DFT results

PBEsol predicts that GaBaGeH (space group P3m1) has a volume of 20.4 Å³ per atom.
HSE06 gives Cs2AsPS6 (space group Imm2) a volume of 33.7 Å³ per atom.
HSE03 predicts that B2 nickel monoaluminide (space group Pm-3m) has a volume of 11.8 Å³ per atom. As measured, NiAl (Pm-3m) has a volume of 11.96 Å³/atom (diffraction).
PBEsol gives Mo4V5 (space group I4/mmm) a volume of 13.9 Å³ per atom.
MACE-MPA-0 (machine-learned potential) gives Cu4Ca2GeAs3 (space group P-4m2) a volume of 18.0 Å³ per atom.
r²SCAN predicts that PtK2Sb2 (space group Cmcm) has a volume of 33.2 Å³ per atom.
PET-MAD-S 1.6 (machine-learned potential) gives Pt3Ti2 (space group Cmcm) a volume of 15.7 Å³ per atom.
PET-OMat-S (machine-learned potential) predicts that Sc5BiSb3Te (space group Cmcm) has a volume of 25.9 Å³ per atom.
PBEsol predicts that AlPt2 (space group Pnma) has a volume of 14.4 Å³ per atom.
PBEsol gives HgZnO2 (space group I-42d) a volume of 14.4 Å³ per atom.
r²SCAN predicts that Ga2ZnCu2Se5 (space group Cm) has a volume of 22.0 Å³ per atom.
PET-MAD-S 1.6+D3(BJ) (machine-learned potential) gives La2GeI2 (space group R-3m) a volume of 37.3 Å³ per atom. Experimentally, it has a volume of 37.51 Å³/atom (diffraction).
SevenNet-l3i5 (machine-learned potential) predicts that Ta4Sr4BaO15 (space group P3m1) has a volume of 14.0 Å³ per atom.
PET-MAD-S 1.6 (machine-learned potential) gives CaIn2SnBi2 (space group Pmc21) (remark: doubtful: it relaxed to a cell whose proportions differ from the given one's by over 8%) a volume of 30.5 Å³ per atom.
PBEsol predicts that monoclinic Co2NiSe4 (space group C2/m) has a volume of 15.6 Å³ per atom.
PBEsol predicts that LaNbPO (space group P4/nmm) has a volume of 18.3 Å³ per atom.
r²SCAN predicts that Na2CsH2F (space group Immm) has a volume of 18.6 Å³ per atom.
r²SCAN gives BiSr2F2 (space group I4/mmm) a volume of 23.8 Å³ per atom.
PET-OMat-S (machine-learned potential) predicts that CoTiSr2Ba2O8 (space group Amm2) has a volume of 14.4 Å³ per atom.
PBEsol gives β-MoGe2 (space group I4/mmm) a volume of 14.8 Å³ per atom. When MoGe2 (Pnma) is measured, the volume is 15.65 Å³/atom (diffraction).
PET-OMat-S (machine-learned potential) predicts that ordered Hf0.5Ti0.5Zr2Ga2 (space group P4/m) has a volume of 19.5 Å³ per atom.
PBEsol gives Pb4GeTe5 (space group R-3m) a volume of 31.7 Å³ per atom.
PBEsol gives TiCu2Al (space group Fm-3m) a volume of 13.2 Å³ per atom. When it is measured, the volume is 13.66 Å³/atom (diffraction).
r²SCAN gives Ga2CdZn2La2 (space group C2/m) a volume of 22.5 Å³ per atom.